Simulation summary

calcium nitride hydride (space group P3̄m1, #164) by vdW-DF-C09 → volume 15.8 Å³/atom [experimental value: Ca2NH (Fd-3m): volume = 16.28 Å³/atom (293 K, diffraction)]
vacancy-ordered double perovskite rubidium hexachlorotitanate by PET-OMat-S (machine-learned potential) → volume 29.9 Å³/atom [experimental value: volume = 27.13 Å³/atom (diffraction)]
InGaNAs (space group P3m1) by PET-MAD-S 1.6 (machine-learned potential) → volume 19.0 Å³/atom
Si₂CGe (space group P3m1, #156) by PET-OMat-S (machine-learned potential) → volume 15.3 Å³/atom
chalcopyrite zinc silicon arsenide (space group I4̄2d, #122) by GGA-PBEsol → volume 21.8 Å³/atom
Y₂LuLaO₆ (space group Cm, #8) by r²SCAN → volume 14.1 Å³/atom
monoclinic gallium sesquisulfide by GGA-PBE → volume 23.0 Å³/atom [experimental value: volume = 21.34 Å³/atom (294 K, diffraction)]
ScInGaN3 (space group P3m1) by GGA-PBEsol → volume 11.1 Å³/atom